Calculated properties

Task: estimate the PET-MAD-S 1.6 (machine-learned potential) result for Rh2CdSn in Fm-3m.
Answer: V/N 16 A^3/atom

Q: What does HSE06@PBE give for Cs2KInI6 in Fm-3m (under biaxial strain of +2.4% in the (001) plane, other dimensions fixed)?
A: The calculated minimum direct band gap is 2.097 eV.

Task: estimate the LDA (VWN) result for Sn3S2Se4 in R3 (at 1 gigapascals).
Answer: calculated minimum direct band gap 0.694 eV

Task: estimate the PBEsol result for TiTaC2 in R-3m (constrained to the ZrTaC2 lattice).
Answer: density of states within about 0.2 eV of the Fermi energy 0.336 states/eV per atom and avg. Fermi velocity vF 6.128 10⁵ m/s

Q: What does PBEsol give for Fe in Im-3m (relaxed from bcc)?
A: The density of states within about 0.2 eV of the Fermi energy is 0.906 states/eV per atom, the avg. Fermi velocity vF is 4.188 10⁵ m/s, the spin polarisation in the vicinity of the Fermi level is 47.51 %, the GH is 100.3 GPa, the Young's modulus (Voigt–Reuss–Hill average) is 262.4 GPa and the C11 is 324.3 GPa.
Experimentally, it has a shear modulus of 80 GPa (α, 298 K), a Young's modulus of 200 GPa (bcc, average) and a C11 of 226 GPa (α, 298 K).

Task: estimate the PBE result for KBiNb2O6 in P4/mmm (at 5 gigapascals).
Answer: a-axis lattice constant 4.001 angstrom, unit-cell edge length c 8.082 angstrom, calculated density 6.801 g cm⁻³, average distance from each atom to its closest neighbor 2.165 angstrom, min. Bi–1NN distance 2.823 angstrom and maximum distance from Bi to its first-shell neighbors 2.829 angstrom

Task: estimate the PBE result for α-AgAlO2.
Answer: heat of formation -2.0 eV per atom

Task: estimate the r2SCAN result for Sn4GeS2Se8 in P3m1.
Answer: hole eff. mass (directional harmonic avg.) 1.030 mₑ

Q: What does r2SCAN+rVV10 give for CoNi3Si4 in Pm (+2% uniaxial strain along [010])?
A: The density of states within about 0.2 eV of the Fermi energy is 0.273 states/eV per atom.

Q: What does PBEsol give for PtCd2 in Fm-3m?
A: The V/N is 21 A^3/atom.

Q: What does GFN1-xTB (tight binding) give for Ga5P2As2Sb in R3m?
A: The bulk modulus K is 61 GPa.

Task: estimate the PBEsol result for SrTiO3 in R3m.
Answer: static εr 405
In the lab, SrTiO3 (perovskite, Pm-3m) shows a static permittivity of 300 (298 K).

Task: estimate the PBE result for ordered Ta0.5Nb0.5Co3 in P4/mmm (+1.8% shear, axes [110] and [001]).
Answer: density of states within about 0.2 eV of the Fermi energy 1.017 states/eV per atom, energy relative to the unstrained structure 2.013 meV/atom and τ_shear 2.984 GPa

Task: estimate the PBEsol result for Li8SnO6 in R-3.
Answer: calculated density 3.418 g cm⁻³, average distance from each atom to its closest neighbor 1.922 angstrom, a-axis lattice constant 5.457 angstrom, unit-cell edge length c 15.28 angstrom and average nearest-neighbor distance at the 6-coordinate Sn site 2.101 angstrom
In the lab, it shows a = 5.464, c = 15.267 Å (diffraction).

Task: estimate the PBE result for Cd5HgTe6 in C2/m (at 1 GPa).
Answer: a-axis lattice constant 22.48 angstrom, unit-cell parameter b 4.286 angstrom, unit-cell edge length c 7.608 angstrom, calculated density 7.286 g cm⁻³, average distance from each atom to its closest neighbor 2.904 angstrom and min. Te–1NN distance 2.742 angstrom

Q: What does r2SCAN give for 2H-AgCoO2 in P6_3/mmc (biaxially strained by +2.25% in the (0001) plane)?
A: The lowest optical phonon frequency at Γ (imaginary shown as negative) is 39.15 1/cm.